Task: estimate the DFT (r2SCAN) result for SrMg2Cu9 (P63/mmc).
Answer: volume 14.8 Å³/atom

Q: What does DFT (r2SCAN) give for trigonal LaTiSbO6 (P-31c)?
A: The volume is 13.6 Å³/atom.

Task: estimate the r²SCAN+rVV10 result for In5Bi3 (I4/mcm).
Answer: volume 28.2 Å³/atom

Q: What does DFT (r2SCAN) give for SrIn2As2O7 (R32)?
A: The volume is 18.8 Å³/atom.

Q: What does DFT (r2SCAN) give for ZnGa2Sn2 (P4/mbm)?
A: The volume is 22.6 Å³/atom.

Q: What does DFT (r2SCAN) give for monoclinic Mn3Rh2Se8 (C2/m)?
A: The volume is 21.8 Å³/atom.

Q: What does DFT (r2SCAN) give for hexagonal La2NiPdSb2 (P-6m2)?
A: The volume is 24.8 Å³/atom.

Experimentally, AlPO4 (P3121) has a volume of 12.86 Å³/atom (diffraction).
Task: estimate the DFT (r2SCAN) result for tridymite-type AlPO4 (P63mc).
Answer: volume 17.5 Å³/atom

Q: What does DFT (r2SCAN) give for monoclinic Sr2CdPuO6 (P21/c)?
A: The volume is 14.8 Å³/atom.

Task: estimate the DFT (r2SCAN) result for tetragonal Ti5MoAl2 (I4/mmm).
Answer: volume 16.4 Å³/atom

Task: estimate the DFT (r2SCAN) result for rhombohedral Pt3AuAs8 (R-3).
Answer: volume 18.6 Å³/atom

Q: What does DFT (r2SCAN) give for orthorhombic Y3Nb3Ru10B4 (Amm2)?
A: The volume is 14.2 Å³/atom.

Q: What does DFT (r2SCAN) give for tetragonal BaZn2AlSi (I4mm)?
A: The volume is 21.4 Å³/atom.

Q: What does DFT (r2SCAN) give for hexagonal Hf2CoAl3 (P63/mmc)?
A: The volume is 16.1 Å³/atom.

Q: What does DFT (r2SCAN) give for HfRe2 (P63/mmc)?
A: The volume is 17.1 Å³/atom.

Task: estimate the DFT (r2SCAN) result for tetragonal Ag3Zn12Al (P4/mmm).
Answer: volume 14.8 Å³/atom

Task: estimate the DFT (r2SCAN) result for Sr2Pd5Cu2Sb (P4/mbm).
Answer: volume 18.3 Å³/atom

Task: estimate the r²SCAN+rVV10 result for CsPaS3 (Pm-3m).
Answer: volume 29.2 Å³/atom

Measurements on K2SbF5 (P21/c) find a volume of 17.11 Å³/atom (diffraction).
Q: What does DFT (r2SCAN) give for monoclinic K2SbF5 (P21/c)?
A: The volume is 17.2 Å³/atom.

Q: What does r²SCAN+rVV10 give for rhombohedral Ag3Bi3ZrSe8 (R-3m)?
A: The volume is 25.5 Å³/atom.

Task: estimate the r²SCAN+rVV10 result for C21H14N2O2 (P-1).
Answer: volume 9.6 Å³/atom

Task: estimate the r²SCAN+U result for RbK2CrF8 (P2/m).
Answer: volume 16.3 Å³/atom

Q: What does DFT (r2SCAN) give for tetragonal Y2CoInC (P4/mmm)?
A: The volume is 19.4 Å³/atom.

Task: estimate the r²SCAN+rVV10 result for C9H14GdN3O10 (P-1).
Answer: volume 9.2 Å³/atom

When C6H15AgF6N3P (P-1) is measured, the volume is 9.04 Å³/atom (150 K, diffraction).
Q: What does r²SCAN+rVV10 give for triclinic C6H15AgF6N3P (P-1)?
A: The volume is 8.5 Å³/atom.

Task: estimate the r²SCAN+U+rVV10 result for monoclinic SrCdMn2Cl8 (P2/m).
Answer: volume 24.9 Å³/atom

Task: estimate the r²SCAN+rVV10 result for monoclinic SrBiGaS4 (P21/m).
Answer: volume 24.3 Å³/atom

Q: What does r²SCAN+rVV10 give for monoclinic NpSe2I2 (C2/m)?
A: The volume is 35.9 Å³/atom.

Q: What does DFT (r2SCAN) give for tetragonal Hf2V2Rh (I4/mmm)?
A: The volume is 16.8 Å³/atom.

Task: estimate the r²SCAN+rVV10 result for tetragonal Tl2CuCdBr6 (I4/m).
Answer: volume 28.9 Å³/atom

Q: What does r²SCAN+U give for monoclinic Tl3Zn2CrF9 (C2/m)?
A: The volume is 14.4 Å³/atom.

Task: estimate the DFT (r2SCAN) result for monoclinic Au6Ge2Bi (C2/m).
Answer: volume 20.4 Å³/atom